Zn4Pt2InAl [P-6m2]
functional: SG4
formation energy: -0.35 eV atom⁻¹

PdTeSe [P2_1/c], +0.8% uniaxial strain along [010]
functional: HSE06
density of states within about 0.4 eV of the Fermi energy: 0.419 states/eV per atom

SrMgS2O8 [R-3], +3% biaxial strain in the (0001) plane
functional: HISS
volume per atom: 12.2 A^3/atom

L12 TiNi3 [Pm-3m]
functional: PET-OMat-S (machine-learned potential)
volume per atom: 11.7 A^3/atom
experiment: TiNi3 (P63/mmc): volume = 11.67 Å³/atom (diffraction)

TaMoN2 [P-6]
functional: HSE06
calculated electronic band gap: 0.00 eV

SiSTe [R-3m], -0.75% biaxial strain in the (0001) plane
functional: optB86b-vdW
density of states within about 0.2 eV of the Fermi energy: 0.384 states/eV per atom
E_strained − E_unstrained: 1.313 meV/atom
mean biaxial stress (tension positive): -1.316 GPa

LaPdGeO [P4/nmm]
functional: HSE12s+SOC
calculated electronic band gap: 0.00 eV

BaRh2Sb2 [I4/mmm]
functional: HISS
density of states within about 0.2 eV of the Fermi energy: 0.384 states/eV per atom
GH: 39.47 GPa
Hill Young's modulus EH: 100.1 GPa
C11: 139.0 GPa
C12: 57.97 GPa
C13: 51.80 GPa